{"compound": "Ti₂V₃C₄", "space_group": "C2/m", "system": "under 4 GPa pressure", "method": "GFN1-xTB (tight binding)", "volume [Å³ per atom]": 9.5}
{"compound": "Mg₂ScAg", "space_group": "P4mm", "method": "GGA-PBEsol", "volume [Å³ per atom]": 20.4}
{"compound": "InGa₅P₅Sb", "space_group": "P3m1", "method": "r²SCAN+SOC", "volume [Å³ per atom]": 22.5}
{"compound": "ZnPd2In", "space_group": "Fm-3m", "method": "GGA-PBEsol", "volume [Å³ per atom]": 15.5}
{"compound": "MoW₂Rh₅", "space_group": "Amm2", "method": "HISS+SOC", "volume [Å³ per atom]": 14.0}
{"compound": "Pt₂Cu₃", "space_group": "R3̄m", "method": "MACE-MPA-0 (machine-learned potential)", "volume [Å³ per atom]": 13.7}
{"compound": "Li₂TaNbSe₆", "space_group": "R3", "method": "HISS+SOC", "volume [Å³ per atom]": 21.9}
{"compound": "Ge₄SnC₃", "space_group": "P3m1", "method": "HISS+SOC", "volume [Å³ per atom]": 15.3}
{"compound": "Pd₂PtSn₄", "space_group": "C2/m", "method": "SG4", "volume [Å³ per atom]": 20.2}
{"compound": "rutile SnO₂", "space_group": "P4₂/mnm", "system": "(100) biaxial strain, ε = +2%", "method": "GGA-PBEsol", "volume [Å³ per atom]": 12.3, "expt.": "unstrained SnO2 (P42/mnm): volume 11.92 Å³/atom (diffraction)"}
{"compound": "MgRh₂Si", "space_group": "P4/mmm", "method": "r²SCAN", "volume [Å³ per atom]": 13.6}
{"compound": "BeZnTe₂", "space_group": "P3m1", "system": "(0001) biaxial strain, ε = -0.75%", "method": "GGA-PBEsol", "volume [Å³ per atom]": 24.7}
{"compound": "ScZrRuPt", "space_group": "F4̄3m", "system": "(001) biaxial strain, ε = +2%", "method": "r²SCAN", "volume [Å³ per atom]": 17.6}
{"compound": "L12 AuPd₃", "space_group": "Pm3̄m", "method": "PET-OMat-S (machine-learned potential)", "volume [Å³ per atom]": 15.9}
{"compound": "D022 TiAl3", "space_group": "I4/mmm", "method": "LDA", "volume [Å³ per atom]": 15.2}
{"compound": "L12 PdAu3", "space_group": "Pm-3m", "method": "r²SCAN", "volume [Å³ per atom]": 16.8}
{"compound": "D019 WCo3", "space_group": "P63/mmc", "system": "-3% biaxial strain in the (0001) plane", "method": "HSEsol", "remark": "doubtful", "volume [Å³ per atom]": 10.7, "expt.": "unstrained WCo3 (P63/mmc): volume 11.69 Å³/atom (diffraction)"}
{"compound": "PdAl", "space_group": "R3̄m", "method": "MACE-MPA-0 (machine-learned potential)", "volume [Å³ per atom]": 14.4}
{"compound": "Pt₂AgAu", "space_group": "P2/m", "system": "(001) biaxial strain, ε = -1%", "method": "GGA-PBEsol", "volume [Å³ per atom]": 15.6}
{"compound": "KLuSe₂", "space_group": "P3̄m1", "method": "r²SCAN+D3(BJ)", "volume [Å³ per atom]": 27.6}
{"compound": "Ca₃SiO", "space_group": "Imma", "system": "(001) biaxial strain, ε = +1%", "method": "r²SCAN+D3(BJ)", "volume [Å³ per atom]": 20.7, "expt.": "unstrained Ca3SiO (Pnma): volume 20.98 Å³/atom (diffraction)"}
{"compound": "SrTiF₆", "space_group": "R3̄m", "method": "MACE-MPA-0 (machine-learned potential)", "volume [Å³ per atom]": 13.8}
{"compound": "Ag₃Sb", "space_group": "Pmmn", "system": "(010) biaxial strain, ε = +1.5%", "method": "HSE", "volume [Å³ per atom]": 19.9, "expt.": "unstrained Ag3Sb (Pmmn): volume 19.03 Å³/atom (diffraction)"}
{"compound": "RbLiI₂", "space_group": "Cmcm", "method": "PBEsol+D3", "volume [Å³ per atom]": 37.4}